First-principles data

Task: estimate the EAM (force field) result for Ni3AgCu2Al2 (Pmmm).
Answer: V/N 13.7 A^3/atom

Task: estimate the HSE06 result for ScIn2YN4 (Pmm2).
Answer: V/N 15.8 A^3/atom

Task: estimate the SevenNet-0 (machine-learned potential) result for In6AlAs2P5 (Cm).
Answer: V/N 26.3 A^3/atom

When unstrained ZnTe (P63mc) is measured, the volume is 27.59 Å³/atom (diffraction).
Q: What does r²SCAN give for wurtzite ZnTe (P63mc) (+1% uniaxial strain along [11-20])?
A: The V/N is 28.7 A^3/atom.